Computed values

We ran PBEsol on Tl3TeCl (C2/m) and found that its m_e* is 0.45 mₑ.
When Ni2Al3 (Cmmm) is calculated with HSE06, the formation energy from the elements is -0.6 eV atom⁻¹. Measurements on Ni2Al3 (P-3m1) find a formation enthalpy of -282.42 kJ/mol (298 K).
We ran r²SCAN on Y4AsP2Se (P2/m) (ε_biax = -0.75% in the (001) plane) (remark: without LO-TO splitting) and found that its highest phonon wavenumber at q = 0 (without LO–TO splitting) is 311 cm^-1.
We ran rVV10 on V2WTaS8 (Pmm2) and found that its volume per atom is 19 Å^3/atom.
We ran B3PW91 on CdAg2GeCl6 (R3) (keeping the Ag2PbGeCl6 lattice) and found that its theoretical E_g (direct) is 4.157 eV.
When Al2InNP2 (P3m1) is calculated with r²SCAN, the lowest Γ-point phonon frequency excluding acoustic modes (imaginary reported as negative) is 78.13 cm^-1.
When Hg4Mg2SeS5 (Cm) is calculated with PBEsol, the formation energy from the elements is -0.6 eV atom⁻¹.
We ran GFN1-xTB (tight binding) on zinc-blende beryllium selenide (remark: without LO-TO splitting) and found that its highest phonon wavenumber at q = 0 (without LO–TO splitting) is 553 cm^-1. Experiment gives BeSe (F-43m) a highest zone-centre phonon of 501 cm⁻¹ (film, Raman scattering).